DFT results

Zn2PdMgTi8 (space group I4/mmm)
functional: DFT (PBEsol)
V/N: 16.1 A^3/atom

ZnAg2AsSeS3 (space group Cm), Cm atomic arrangement with 67% mixed pairs
functional: r2SCAN meta-GGA
V/N: 22.9 A^3/atom

C2H7N3O2 (space group P-1), P = 2 GPa
functional: HSE06+D3(BJ)
V/N: 7.2 A^3/atom
experiment: C2H7N3O2 (P-1) at ambient pressure: volume 7.98 Å³/atom (293 K, diffraction)

Bi6FeO12 (space group R-3)
functional: DFT (PBEsol)
V/N: 14.2 A^3/atom

ZrHf5S3 (space group R3)
functional: rVV10
V/N: 20.0 A^3/atom

Ga2BAs2Sb (space group P3m1)
functional: PET-OMAD-S (machine-learned potential)
V/N: 21.1 A^3/atom

Al3Pt2 (space group P6_3/mmc)
functional: r2SCAN-L
V/N: 17.1 A^3/atom

Hg3MgSe2Te2 (space group Cmm2)
functional: r2SCAN meta-GGA
V/N: 31.8 A^3/atom

Ni7PdPtFe3 (space group Fmmm)
functional: r2SCAN meta-GGA
V/N: 11.7 A^3/atom

Na2ScCrO4 (space group P2/m)
functional: DFT (PBEsol)
V/N: 10.8 A^3/atom

IrYP (space group P-6m2)
functional: DFT (PBEsol)
V/N: 18.4 A^3/atom

Cu2RhTi (space group I4/mmm), +3% [100] uniaxial strain
functional: DFT (PBEsol)
V/N: 12.8 A^3/atom